Calculated properties

Compound; Symmetry; Method; Remark; Result; lab value
tetragonal Hf2Ni2Sn; P4_2/mnm; r2SCAN meta-GGA; -; formation energy per atom -0.58 eV/atom; -
defect chalcopyrite Al2Se4Zn; -; HSE06+D3; -; atomic volume 23.0 Å³/atom; volume 23.58 Å³/atom (diffraction)
orthorhombic B3O6Y; Ibam; r2SCAN meta-GGA; -; atomic volume 9.8 Å³/atom; -
tetragonal CaS3Y2; I4/mmm; r2SCAN meta-GGA; -; "density ρ 4.03 g/cm³; signed distance to the hull of all other phases (positive above) 11 meV atom⁻¹; E_coh 5.52 eV/atom; Fermi-level density of states 0.31 per eV per atom"; -
NbN on nitride planes Al·Al·Al·Al·Al·Al·Al·Al on GaN at −2.4% strain, In in channel plane 4; -; DFT (PBEsol); planes in order from the GaN; "2DEG density 21.2 10¹²/cm²; buckling height of the least buckled nitride plane 0.60 Å; two-dimensional electron gas (2DEG) depth 7.91 Å; subband spacing 1.17 eV"; -
rhombohedral O6RhScSr3; R-3c; r2SCAN meta-GGA; -; calculated direct band gap 2.78 eV; -
(111)-oriented cubic In8Pt3 surface; Pm-3m; r2SCAN+rVV10; -; work function 3.95 eV; -
MoC on 2.8 nm HfO2 and 0.4 nm SiO2, cap plane with 1 Al, oxygen plane with 1 N; -; our DFT code (LDA); -; "Vth 0.0314 V; log₁₀ Jg -5.36 A/cm²; EWF 4.24 eV; separation work 5.41 J m-2"; -
aluminum-doped 4H-SiC with a doping concentration of 10^20.4 cm⁻³, grown at 2200 °C, an anion share of 1 and a hydrogen pressure of 10^−1 bar; -; HSE06 defect energies in mass action; hydrogen from H2 or its compound with the anion, whichever gives it the lower chemical potential; "log10 p (cm^-3) 19.55; log₁₀ of the concentration of compensating charges in cm⁻³ 17.87; dopant supersaturation 0.0991 eV"; -
solid solution of 48 mol% ZnTe in MgTe, Li-doped at a level of 10^17.3 cm⁻³, after growth at 500 °C with anion share 1; -; VASP (PBEsol with hybrid band edges); -; "log10 p (cm^-3) 14.88; log₁₀ of the concentration of compensating charges in cm⁻³ 16.98; dopant supersaturation -0.318 eV"; -
Al2SnO4; R3; HSE06 hybrid DFT; -; calculated energy band gap 4.81 eV; -
tetragonal BeCd3Te4; I-42m; HSE06 hybrid DFT; -; calculated direct band gap 2.00 eV; -